As measured, ZrS2 (P-3m1) has an ionisation energy of 6.9 eV (single crystal, (001) face, photoemission threshold). The (0001) facet of 1T-ZrS2 (terminated by S over Zr, from the bulk band edges) was studied in HSE06 hybrid DFT, where its ionization potential equals 6.86 eV.
Fluorine replacing tellurium in MoTe2 (P-6m2) (site 2h at 1/3 2/3 0.08, in the growth that favours it most) was studied in r²SCAN+rVV10 with HSE06 band edges, where its E_form (E_F at midgap) equals 1.83 eV.